{"formula": "Sc3In2N5", "sg": "I4/mmm", "xc": "PBE", "volume [Å³ per atom]": 12.2}
{"formula": "GaInSc2O6", "sg": "R3, no. 146", "case": "Cu_i⁰ center, 40 atoms per supercell, pure elements as reference", "xc": "LDA", "remark": "doubtful: it includes the strain energy of another functional's geometry", "formation energy [eV]": 4.00}
{"formula": "In2GaAs3", "sg": "Imm2", "case": "(100) surface, 8.5 Å film", "xc": "PBEsol", "remark": "doubtful: it includes the strain energy of another functional's geometry", "surface energy [J/m²]": 0.59}
{"formula": "LiAlSi", "sg": "P4/nmm", "xc": "r2SCAN", "density of states within about 0.4 eV of the Fermi level [states/eV per atom]": 0.123}
{"formula": "Nb5Se4", "sg": "I4/m, no. 87", "case": "Nb_Se⁰ center, Nb-rich limit, 27-atom supercell", "xc": "LAK", "remark": "doubtful: it includes the strain energy of another functional's geometry", "formation energy [eV]": 1.55}
{"formula": "Al3AuLa(100) slab", "sg": "I4mm, no. 107", "case": "8.7 Å thick", "xc": "PET-OMAD-S (machine-learned potential)", "surface energy [J/m²]": 1.12}
{"formula": "CoBe(110) slab", "sg": "Pm-3m, no. 221", "case": "10.9 Å thick", "xc": "PBEsol", "surface energy [J/m²]": 3.07}
{"formula": "ReMo3Se8", "sg": "Pmm2, no. 25", "case": "In_Mo center (site 1 of 3), on 1 of 6 sublattice sites", "xc": "PBE+D3(BJ)", "lattice constant a [Å]": 3.362, "lattice constant b [Å]": 12.41, "lattice constant c [Å]": 5.774, "mean distance from the doped site to its 6 nearest neighbours [Å]": 2.677, "change in volume per atom [%]": 2.388}
{"formula": "Al4Ga2P3Sb3", "sg": "Pm, no. 6", "xc": "r²SCAN+D3(BJ)", "transverse speed of sound in a polycrystal [km/s]": 3.190, "elastic Debye temperature [K]": 364.5}
{"formula": "Sn2SiGe3(010) slab", "sg": "Cm, no. 8", "case": "4.3 Å thick hydrogen-passivated film", "xc": "PBEsol", "calculated band gap [eV]": 1.65}
{"formula": "SnSi3", "sg": "R3m", "xc": "PBEsol", "volume [Å³ per atom]": 23.3}
{"formula": "Li3SbSe3", "sg": "R-3, no. 148", "xc": "PET-OMat-S (machine-learned potential)", "shear modulus (Hill average) [GPa]": 17.17, "Young's modulus (Hill average) [GPa]": 41.55, "elastic constant C11 [GPa]": 45.85, "elastic constant C12 [GPa]": 13.68, "elastic constant C13 [GPa]": 13.34, "elastic constant C33 [GPa]": 42.52}
{"formula": "beta-Mn-type Al2Mo3C", "case": "N_C center, on 1 of 4 sublattice sites", "xc": "MACE-MPA-0 (machine-learned potential)", "substitution energy [eV]": -0.63}
{"formula": "Pb3Se2Te(010) slab", "sg": "P2_1/m, no. 11", "case": "8.8 Å thick", "xc": "HSE06", "calculated band gap [eV]": 1.45}
{"formula": "Pd2CoHf3Ge3", "sg": "Amm2, no. 38", "xc": "LDA", "remark": "doubtful: it includes the strain energy of another functional's geometry", "formation energy [eV per atom]": -0.77}
{"formula": "PtSn4-type Sn4Ir(110) slab", "case": "8.4 Å thick", "xc": "PBE", "surface energy [J/m²]": 0.71}
{"formula": "TiAl2MgO6", "sg": "P-3m1, no. 164", "case": "Li_Mg center, on 1 of 4 sublattice sites", "xc": "PBEsol", "calculated gap between filled and empty levels [eV]": 0.000}
{"formula": "GeSi7", "sg": "R3, no. 146", "case": "Sb_Ge center, on 1 of 4 sublattice sites", "xc": "rSCAN", "density of states within about 0.4 eV of the Fermi level [states/eV per atom]": 0.157}
{"formula": "In2PAs", "sg": "Pmn21", "xc": "GFN1-xTB (tight binding)", "shear modulus (Hill average) [GPa]": 19.12, "Young's modulus (Hill average) [GPa]": 51.83}
{"formula": "Ga2S2Se", "sg": "Cc", "case": "(010) surface, 6.6 Å film", "xc": "rev-vdW-DF2", "ionization potential [eV]": 5.94}
{"formula": "TiZrSi2", "case": "thin film exposing the (100) face, thickness ≈ 7 Å, indices referred to the ordered cell, Ta substituted for the outermost Ti", "xc": "PBEsol", "density of states within about 0.2 eV of the Fermi level [states/eV per atom]": 0.645}
{"formula": "CaCrO4", "sg": "I41/amd", "case": "(110) surface, 5.2 Å film", "xc": "B3LYP", "remark": "doubtful", "ionization potential [eV]": 8.74}
{"formula": "Hg2CdSeTe2", "sg": "P3m1, no. 156", "xc": "PBE", "calculated band gap [eV]": 0.00}
{"formula": "Ge2N2O(010) slab", "sg": "Cmc2_1, no. 36", "case": "8.7 Å thick", "xc": "PBE0@PBE", "calculated smallest direct gap [eV]": 3.875}
{"formula": "Ga2TeSe", "sg": "R3m, no. 160", "case": "two-dimensional crystal, layer number N = 1", "xc": "HSE06@PBE", "calculated smallest direct gap [eV]": 1.996, "measured": "GaTe0.5Se0.5 (alloy, monoclinic, C2/m): band gap 1.8 eV (nanostructure, photoluminescence)"}
{"formula": "ZrHfO4", "sg": "P-4m2, no. 115", "case": "Hf_Zr⁰ center, simulation box of 24 atoms", "xc": "PBEsol", "calculated widest gap near the Fermi level [eV]": 4.272, "calculated gap between filled and empty levels [eV]": 4.272}
{"formula": "ZnS2(001) slab", "sg": "Pa-3, no. 205", "case": "9.0 Å thick", "xc": "PBE", "electron affinity [eV]": 3.83}
{"formula": "CoScTe(110) slab", "sg": "F-43m, no. 216", "case": "6.4 Å thick", "xc": "PBEsol", "remark": "doubtful: it includes the strain energy of another functional's geometry", "surface energy [J/m²]": 1.37}
{"formula": "ZnLi2Si3", "sg": "P3m1, no. 156", "xc": "optB86b-vdW", "remark": "doubtful: it includes the strain energy of another functional's geometry", "formation energy [eV per atom]": -0.13}
{"formula": "BiMnSbTe4", "case": "Si_Sb center in a sheet, on 1 of 4 sublattice sites", "xc": "PBEsol", "remark": "doubtful", "work function [eV]": 4.44}
{"formula": "SnSi2CGe2", "sg": "P3m1, no. 156", "case": "Bi_Sn center, on 1 of 4 sublattice sites", "xc": "LDA", "lattice constant a [Å]": 3.804, "lattice constant c [Å]": 9.264, "mean distance from the doped site to its 3 nearest neighbours [Å]": 2.436, "change in volume per atom [%]": 1.991}
{"formula": "Hg2PBr(11-20) slab", "sg": "R3m, no. 160", "case": "6.5 Å thick", "xc": "LDA", "electron affinity [eV]": 3.91}